| Crystal | Symmetry | Theory | Remark | Result | lab value |
|---|---|---|---|---|---|
| Li₉Fe₅O₁₄ | P1, No. 1 | r2SCAN+U | the magnetic order is undecided | maximum local magnetic moment 3.90 μ_B; magnetic polarization J 0.15 T; energy gain of the FM state over the most stable alternative spin configuration -27 meV per magnetic atom | - |
| barium manganese carbonate | P6₃/m, No. 176 | r2SCAN+rVV10 | - | maximum local magnetic moment 4.21 μ_B; magnetic polarization J 0.00 T; energy gain of the FM state over the most stable alternative spin configuration -13 meV per magnetic atom | - |
| U₄PdGa₁₂ | Im3̄m, No. 229 | DFT-r2SCAN | - | maximum local magnetic moment 2.32 μ_B; magnetic polarization J 0.00 T; absolute DOS spin polarization at EF 0.0 %; energy gain of the FM state over the most stable alternative spin configuration -58 meV per magnetic atom | - |
| UCoSi2 | Cmcm | DFT-r2SCAN | - | maximum local magnetic moment 2.08 μ_B; magnetic polarization J 0.00 T; absolute DOS spin polarization at EF 0.0 %; energy gain of the FM state over the most stable alternative spin configuration -76 meV per magnetic atom | - |
| Ca2CoRuO6 | R-3 | r2SCAN+rVV10 | - | maximum local magnetic moment 1.49 μ_B; magnetic polarization J 0.33 T; energy gain of the FM state over the most stable alternative spin configuration 12 meV per magnetic atom | - |
| KRuO₃ | R3̄, No. 148 | DFT-PBE | - | maximum local magnetic moment 0.99 μ_B; magnetic polarization J 0.00 T; energy gain of the FM state over the most stable alternative spin configuration -27 meV per magnetic atom | - |
| ZnMnV₄O₈ | I4̄, No. 82 | r2SCAN+U | - | maximum local magnetic moment 4.00 μ_B; magnetic polarization J 0.38 T; energy gain of the FM state over the most stable alternative spin configuration -22 meV per magnetic atom | - |
| NaGeVSiO6 | C2 | r2SCAN+U | - | maximum local magnetic moment 1.53 μ_B; magnetic polarization J 0.00 T; energy gain of the FM state over the most stable alternative spin configuration -4 meV per magnetic atom | - |
| BeCr₂S₄ | Imma, No. 74 | DFT-r2SCAN | the magnetic order is undecided | maximum local magnetic moment 2.72 μ_B; magnetic polarization J 0.00 T; energy gain of the FM state over the most stable alternative spin configuration -8 meV per magnetic atom | - |
| MoReCl7 | Cmc21 | r2SCAN+U+rVV10 | - | maximum local magnetic moment 1.88 μ_B; magnetic polarization J 0.00 T | - |
| NaFe4S4 | P1 | r2SCAN+rVV10 | - | maximum local magnetic moment 3.07 μ_B; magnetic polarization J 0.00 T; energy gain of the FM state over the most stable alternative spin configuration -156 meV per magnetic atom | - |
| Mn₄PtGa₃ | P4/mmm, No. 123 | DFT-r2SCAN | - | maximum local magnetic moment 3.67 μ_B; magnetic polarization J 0.00 T; absolute DOS spin polarization at EF 0.0 %; energy gain of the FM state over the most stable alternative spin configuration -162 meV per magnetic atom | - |
| ferrous fluoride | C2/m, No. 12 | DFT-r2SCAN | - | maximum local magnetic moment 3.49 μ_B; magnetic polarization J 0.00 T | FeF2 (amorphous): saturation moment per atom = 1.3 μB (film, approximate; saturated at high field, below 21 K, magnetization); FeF2 (rutile, P42/mnm): ordered moment = 4.05 μB (powder, for Fe, neutron diffraction) |
| NpVB₄ | P6/mmm, No. 191 | DFT-r2SCAN | - | maximum local magnetic moment 2.48 μ_B; magnetic polarization J 0.00 T; absolute DOS spin polarization at EF 0.0 %; energy gain of the FM state over the most stable alternative spin configuration -22 meV per magnetic atom | - |
| NaMnPO₄·H₂O | P2₁, No. 4 | r2SCAN+U+rVV10 | - | maximum local magnetic moment 4.22 μ_B; magnetic polarization J 0.00 T; energy gain of the FM state over the most stable alternative spin configuration -16 meV per magnetic atom | - |
| Li₃Cr₅MoF₁₈ | P321, No. 150 | r2SCAN+U | - | maximum local magnetic moment 3.15 μ_B; magnetic polarization J 0.56 T; energy gain of the FM state over the most stable alternative spin configuration -5.8 meV per magnetic atom | - |